## Si₃CSn₂ [P3m1, #156], at a pressure of 4 GPa
GGA-PBEsol results
density of states within about 0.2 eV of the Fermi level: 0.356 states/eV per atom

## W₃Ge₂Si₄ [Cm, #8], +2.25% biaxial strain in (001), no Poisson relaxation
GGA-PBE results
density of states within about 0.2 eV of the Fermi level: 0.192 states/eV per atom
energy relative to the unstrained cell: 21.35 meV/atom
mean in-plane stress, positive in tension: 10.13 GPa

## W₄GaAlC₂ [P-6m2, #187]
optB88-vdW results
density of states within about 0.2 eV of the Fermi level: 0.566 states/eV per atom

## alpha-NiS
GGA-PBE results
density of states within about 0.2 eV of the Fermi level: 0.668 states/eV per atom
mean Fermi velocity: 3.310 10⁵ m/s

## Si₅C₂Ge₃ [I-4m2, #119]
GFN1-xTB (tight binding) results
density of states within about 0.2 eV of the Fermi level: 0.079 states/eV per atom

## WPtS₄ [C2/m, #12]
DFT-LDA results
density of states within about 0.2 eV of the Fermi level: 0.461 states/eV per atom

## Cr₂CN [P-6m2, #187]
revPBE results
density of states within about 0.2 eV of the Fermi level: 0.460 states/eV per atom

## rhombohedral Sb [R-3m], -1.2% biaxial strain in the (0001) plane
GGA-PBE results
remark: doubtful: the k-mesh, or the interpolation on it, may be too coarse
density of states within about 0.2 eV of the Fermi level: 0.119 states/eV per atom

## Al₂TeS [Fmmm, #69], in the unit cell of Ga₂TeS
GGA-PBEsol results
density of states within about 0.2 eV of the Fermi level: 0.119 states/eV per atom

## Fe₃GaO [Pm-3m, #221]
GGA-PBEsol results
remark: doubtful
density of states within about 0.2 eV of the Fermi level: 0.794 states/eV per atom

## NbMoCo₄ [F-43m, #216]
GGA-PBEsol results
density of states within about 0.2 eV of the Fermi level: 1.802 states/eV per atom
shear modulus (Hill average): 120.8 GPa
Young's modulus (Hill average): 316.6 GPa
elastic constant C11: 416.6 GPa
elastic constant C12: 209.6 GPa
elastic constant C44: 133.9 GPa

## Cu₂SnHfO₄ [Cm, #8]
LDA+U results
density of states within about 0.2 eV of the Fermi level: 0.099 states/eV per atom

## Co₄HfZrSi₄ [Cmmm, #65], sheared by +3.6% between the [010] and [100] axes
GGA-PBEsol results
density of states within about 0.2 eV of the Fermi level: 0.522 states/eV per atom
energy relative to the unstrained cell: 6.511 meV/atom
shear stress: 4.416 GPa

## D019 Fe₃Sn [P6₃/mmc, #194], moments aligned ferromagnetically
GGA-PBE results
density of states within about 0.2 eV of the Fermi level: 0.635 states/eV per atom
spin polarisation near the Fermi level: -2.72 %
largest spin moment on one atom: 2.336 μB
measured: Fe3Sn (P63/mmc): ordered moment = 2.27 μB (single crystal, for Fe, 2 K, SQUID saturation magnetisation per Fe)

## corundum-type Ti₂O₃ [R-3c, #167], +1% uniaxial strain parallel to [11-20]
DFT-LDA results
remark: doubtful
density of states within about 0.2 eV of the Fermi level: 0.420 states/eV per atom

## rock-salt VN [Fm-3m]
MS2 results
density of states within about 0.2 eV of the Fermi level: 0.826 states/eV per atom
mean Fermi velocity: 4.292 10⁵ m/s

## HfMoS3Te [P3m1]
GGA-PBEsol results
density of states within about 0.2 eV of the Fermi level: 0.575 states/eV per atom

## VGeSi [Fdd2], -0.75% uniaxial strain along [100]
DFT-LDA results
density of states within about 0.2 eV of the Fermi level: 0.576 states/eV per atom

## CaTiB₄C₄ [P4/m, #83], -1% biaxial strain parallel to (001)
LAK results
density of states within about 0.2 eV of the Fermi level: 0.128 states/eV per atom

## Sr₂Fe₂OS₂F₂ [I4/mmm, #139], moments aligned ferromagnetically
LAK results
density of states within about 0.2 eV of the Fermi level: 0.212 states/eV per atom
spin polarisation near the Fermi level: -100 %
largest spin moment on one atom: 3.578 μB
measured: Sr2Fe2OS2F2 (I4/mmm): ordered moment = 3.3 μB (for Fe, 12 K, neutron powder diffraction)

## NbW₃S₈, 2D slab, uniaxially strained by +2.4% along a shortest lattice vector
GFN1-xTB (tight binding) results
density of states within about 0.2 eV of the Fermi level: 0.495 states/eV per atom
energy relative to the unstrained cell: 4.524 meV/atom
uniaxial stress, positive in tension: 2.034 N/m

## Cd₃CS [Pmmm, #47]
DFT-LDA results
density of states within about 0.2 eV of the Fermi level: 0.074 states/eV per atom

## NbTaC₂ [P4/mmm, #123]
DFT-LDA results
density of states within about 0.2 eV of the Fermi level: 0.346 states/eV per atom
mean Fermi velocity: 8.459 10⁵ m/s
shear modulus (Hill average): 254.0 GPa
Young's modulus (Hill average): 613.8 GPa
elastic constant C11: 667.9 GPa
elastic constant C12: 264.6 GPa

## FeCoTe₂, 2D slab, both in-plane lattice constants changed by +1.5%
LDA (VWN) results
remark: doubtful
density of states within about 0.2 eV of the Fermi level: 0.577 states/eV per atom

## IrGe [Pnma], +1% biaxial strain in the (001) plane
GGA-PBEsol results
density of states within about 0.2 eV of the Fermi level: 0.573 states/eV per atom
energy relative to the unstrained cell: 2.492 meV/atom
mean in-plane stress, positive in tension: 2.797 GPa

## Cd [R-3m, #166]
r²SCAN results
density of states within about 0.2 eV of the Fermi level: 0.327 states/eV per atom
mean Fermi velocity: 14.66 10⁵ m/s
elastic constant C11: 48.90 GPa
elastic constant C12: 52.19 GPa
elastic constant C13: 48.03 GPa
elastic constant C33: 103.2 GPa

## AgCu [P4/mmm], +3% uniaxial strain along [001]
GGA-PBEsol results
density of states within about 0.2 eV of the Fermi level: 0.270 states/eV per atom
mean Fermi velocity: 10.30 10⁵ m/s

## NiAl₃ [R-3m, #166], +1.5% strain along [0001], no Poisson relaxation
GGA-PBE results
density of states within about 0.2 eV of the Fermi level: 0.339 states/eV per atom
mean Fermi velocity: 6.589 10⁵ m/s
energy relative to the unstrained cell: 1.999 meV/atom
uniaxial stress, positive in tension: 2.930 GPa

## NaMoC₃ [Pm-3m, #221], in the unit cell of NaMoO₃
DFT-LDA results
remark: doubtful
density of states within about 0.2 eV of the Fermi level: 0.611 states/eV per atom

## Si₅C₄Ge [P3m1, #156], at a pressure of 8 GPa
DFT-LDA results
density of states within about 0.2 eV of the Fermi level: 0.169 states/eV per atom

## TaNbC [P3m1, #156]
DFT-LDA results
remark: doubtful: the k-mesh, or the interpolation on it, may be too coarse
density of states within about 0.2 eV of the Fermi level: 0.298 states/eV per atom

## ScTi₃N₄ [Pm-3m, #221], in the unit cell of ScAl₃N₄
GGA-PBEsol results
density of states within about 0.2 eV of the Fermi level: 0.363 states/eV per atom
shear modulus (Hill average): 211.2 GPa
Young's modulus (Hill average): 526.8 GPa
elastic constant C11: 714.5 GPa
elastic constant C12: 162.9 GPa
elastic constant C44: 176.6 GPa